| Crystal | Space group | Case | experiment | Functional | Calculated smallest direct gap [eV] |
|---|---|---|---|---|---|
| Pb4SnSe4Te | Cm | (010) surface, 4.3 Å film | bulk Pb4SnSe4Te (alloy, Fm-3m): band gap 0.14 eV (300 K, handbook value) | HSE06 | 1.860 |
| Cd2Hg2ZnS5 | I-4m2 | (100) surface, 6.1 Å film | - | r2SCAN | 1.591 |
| SrSn<sub>2</sub>Se<sub>3</sub> | P-3m1 | - | - | GW (G₀W₀@r2SCAN) | 0.674 |
| Na2ZrTeO6 | R-3 | (11-20) surface, 8.3 Å film | - | r2SCAN | 2.376 |